Calculated properties

Task: estimate the MACE-MPA-0 (machine-learned potential) result for NaLi2Zr3Rh3Sn3 (space group Imm2).
Answer: bulk modulus 125 GPa

Task: estimate the DFT-r2SCAN result for NiCu2Al (space group F-43m) (on the lattice of PtCu2Al).
Answer: average distance from each atom to its closest neighbor 2.571 Å and average distance from the Ni site to its 8 nearest neighbors 2.571 Å

Task: estimate the r2SCAN+D3(BJ) result for CuC2N2Se2 (space group P-1) (on the lattice of CuC2N2S2).
Answer: net magnetization 0.14 μB/atom

Q: What does DFT-PBEsol give for ordered ScTe1.75Se0.25 (space group Cm)?
A: The enthalpy of formation is -1.07 eV per atom.

Task: estimate the PET-OMat-S (machine-learned potential) result for BaCaBiBr (space group R-3m).
Answer: softest optical mode frequency at q = 0 (negative if unstable) 36.77 1/cm, average κ_L at 300 K 1.007 W/m-K, lattice thermal conductivity perpendicular to the c axis at 300 K 1.005 W/m-K, c-axis lattice thermal conductivity at 300 K 1.010 W/m-K and lattice thermal conductivity (κ_xx + κ_yy + κ_zz)/3 at 300 K with one isotope per element 1.009 W/m-K

Q: What does DFT-r2SCAN give for MgSnTe2 (space group R-3m)?
A: The density is 5.607 g/cc, the average distance from each atom to its closest neighbor is 3.061 Å, the lattice constant a is 4.363 Å, the unit cell dimension c is 42.92 Å and the average distance from the Mg site to its 6 nearest neighbors is 3.017 Å.

Task: estimate the r2SCAN+D3(BJ) result for Mg2HfO4 (space group C2/m) (-1.5% biaxial strain in the (100) plane).
Answer: orientationally averaged electronic relative permittivity ε_r,∞ 3.201 and static refractive index n(0) averaged over directions 1.789

Q: What does PET-OMAD-S (machine-learned potential) give for In2Al2AsSb3 (space group P-4m2)?
A: The G_VRH is 25.35 GPa, the modulus of elasticity (Hill average) is 64.99 GPa, the stiffness matrix element C11 is 89.64 GPa, the stiffness matrix element C12 is 21.32 GPa, the stiffness matrix element C13 is 38.17 GPa and the stiffness matrix element C33 is 72.24 GPa.

Task: estimate the DFT-PBEsol result for Cd6S3Se2Te (space group P-4m2).
Answer: computed band gap E_g 0.42 eV

Q: What does PET-MAD-S 1.6 (machine-learned potential) give for Na2PdH6 (space group Fm-3m) (+3% uniaxial strain along [001], other dimensions held)?
A: The strain energy per atom is 1.408 meV per atom and the uniaxial stress σ (positive in tension) is 1.363 GPa.

Task: estimate the DFT-HSE06 result for Sn3Pb3Si2 (space group P3m1).
Answer: enthalpy of formation 0.28 eV per atom

Task: estimate the DFT-r2SCAN result for LaCaAuAg (space group F-43m) (on the lattice of SrCaAuAg).
Answer: λ_e-ph 0.491 and conduction-electron mean free path at 300 K 5.013 nm

Q: What does DFT (LDA) give for BaPdSiGe2 (space group I4mm)?
A: The volume per atom is 20.0 Å³ per atom.

Q: What does DFT-r2SCAN give for alumina (Al2O3) (space group R-3)?
A: The volume per atom is 8.9 Å³ per atom.
Experiment gives Al2O3 (R-3c) a volume of 8.50 Å³/atom (diffraction).

Task: estimate the DFT-HSE06 result for BaLaZn2Si2 (space group P-3m1) (-1% biaxial strain in the (0001) plane).
Answer: softest optical mode frequency at q = 0 (negative if unstable) 73.70 1/cm

Q: What does DFT-PBEsol give for Ga3B2P5 (space group Imm2) (remark: without LO-TO splitting)?
A: The ω_max(Γ) is 700 1/cm.